First-principles data

SnTiS2Se2 in P2/m, -3% biaxial strain in the (100) plane / PBE+D3(BJ) / longest center-to-vertex distance in the Sn coordination polyhedron 2.693 Å / perpendicular strain ε⊥ along the (100) normal 3.603 %
SnHfSr2S6 in C2/m, at 1.5 GPa / HSE06@PBE (remark: doubtful: the step to a band edge, which was taken from another method's bands, may not hold here) / theoretical band gap 0.92 eV
Cd5S3Se2 in R3m / PBEsol / formation energy -0.59 eV atom⁻¹
Ca2ScNbO6 in Pmm2 / PBE / theoretical minimum direct band gap 2.653 eV
Pb2TeSe in P4/mmm / rev-vdW-DF2 / elastic stiffness c44 14.53 GPa / Poisson's ratio νH in the Hill approximation 0.254 / polycrystalline longitudinal sound velocity 3.166 km/s / isotropic aggregate VS 1.818 km/s / Debye temperature from elastic wave velocities 189.1 K
MoSn2 in P6222 / PBE / mass density 9.270 g/cm^3 / mean nearest-neighbor separation 2.916 Å / unit cell dimension a 5.254 Å / c 7.493 Å / average distance from the Sn site to its 10 nearest neighbors 2.990 Å
Mo4N3 in I4/mmm / MACE-MPA-0 (machine-learned potential) / lowest zone-center optical phonon frequency (negative if imaginary) -74.11 cm^-1
chalcopyrite copper gallium diselenide in I-42d / PBEsol+D3(BJ) / lowest zone-center optical phonon frequency (negative if imaginary) 55.24 cm^-1
TiZrSe2Te2, sheet / PBE / work function 5.05 eV
CdI2-type tin diselenide, +2.4% biaxial strain in the (0001) plane / PBE+D3(BJ) / energy difference ΔE with respect to the unstrained lattice 9.160 meV atom⁻¹ / average in-plane normal stress (+ tensile, − compressive) 2.345 GPa
InCuAu in Cmcm, +2% biaxial strain in the (001) plane, other dimensions held / PET-MAD-S 1.6 (machine-learned potential) / energy difference ΔE with respect to the unstrained lattice 8.231 meV atom⁻¹ / average in-plane normal stress (+ tensile, − compressive) 3.680 GPa
ZnCd7S8 in P3m1, -0.8% biaxial strain in the (11-20) plane / HSE06@PBE / theoretical band gap 2.19 eV
AlLa3 in Pm-3m, on the lattice of La3In / LDA / bulk modulus 39 GPa
Sn2ZrPb3O9 in Cmm2 / MACE-MPA-0 (machine-learned potential) / formation energy -1.88 eV atom⁻¹
cubic perovskite potassium magnesium fluoride, -0.5% biaxial strain in the (110) plane / PBE / average volume per atom 13.2 Å^3/atom; vs lab value: unstrained KMgF3 (Pm-3m): volume 12.67 Å³/atom (diffraction)
TaHfS2Te2, isolated sheet, -0.5% biaxial strain in its plane / r²SCAN+rVV10 / work function 4.67 eV
BST50 in P4/mmm / rigid-ion Morse (force field) (remark: without LO-TO splitting) / top zone-centre optical mode 714 cm^-1
SnSi11 in C222 / GFN1-xTB (tight binding) / average volume per atom 17.2 Å^3/atom
SnSiO4 in P6_3mc / LDA (remark: doubtful) / directional harmonic mean hole mass ⟨1/mh*⟩⁻¹ 2.741 m_e
Ni5Pd3 in I4/mmm / MACE-MPA-0 (machine-learned potential) / formation energy 0.05 eV atom⁻¹
AlW4Nb2Ta in P4/mmm, +2.4% biaxial strain in the (110) plane / r²SCAN / density of electronic states g(E) within roughly 0.2 eV on either side of the Fermi level 0.866 states/eV per atom / energy difference ΔE with respect to the unstrained lattice 18.00 meV atom⁻¹ / average in-plane normal stress (+ tensile, − compressive) 6.735 GPa
PtNiTe2 in R3m, -0.5% biaxial strain in the (0001) plane / PBE / density of electronic states g(E) within roughly 0.2 eV on either side of the Fermi level 0.517 states/eV per atom / average Fermi velocity 6.996 10⁵ m/s
Nb8CN7 in P-3m1, +3% shear strain between [1-100] and [0001] / PET-OMat-S (machine-learned potential) / energy difference ΔE with respect to the unstrained lattice 4.722 meV atom⁻¹ / τ_shear 4.692 GPa
Al3As2Sb in P3m1 / r²SCAN / elastic stiffness c33 138.8 GPa / elastic stiffness c44 34.85 GPa / Poisson's ratio νH in the Hill approximation 0.254 / estimated Vickers hardness (empirical correlation) 6.001 GPa / polycrystalline longitudinal sound velocity 5.554 km/s / isotropic aggregate VS 3.191 km/s
BiCuF4 in R-3m, at 2.5 GPa / r²SCAN / average volume per atom 13.6 Å^3/atom
lithium manganese arsenate in I-4, +0.8% uniaxial strain along [001] / PBE (remark: doubtful) / directional harmonic mean hole mass ⟨1/mh*⟩⁻¹ 8.820 m_e
In7PAs6 in R3, +1.5% biaxial strain in the (11-20) plane / WC / theoretical band gap 0.00 eV
SnSi3O8 in Pmmm / rigid-ion Morse (force field) / average volume per atom 9.2 Å^3/atom
Bi2Sb2SeTe5 in Cm / RPBE+D3 (remark: doubtful: it includes the strain energy of another functional's geometry) / formation energy -0.21 eV atom⁻¹
In3Ga2N5 in Cm, -0.75% uniaxial strain along [010] / PBEsol / energy difference ΔE with respect to the unstrained lattice 0.461 meV atom⁻¹ / uniaxial stress (tension positive) -1.373 GPa
6H-zinc sulfide in P6_3mc / LDA / average volume per atom 18.5 Å^3/atom; vs lab value: ZnS (4-layer polytype, P63mc): volume 19.81 Å³/atom (diffraction)
thallium iodide in F-43m / PBE / directional harmonic mean hole mass ⟨1/mh*⟩⁻¹ 1.242 m_e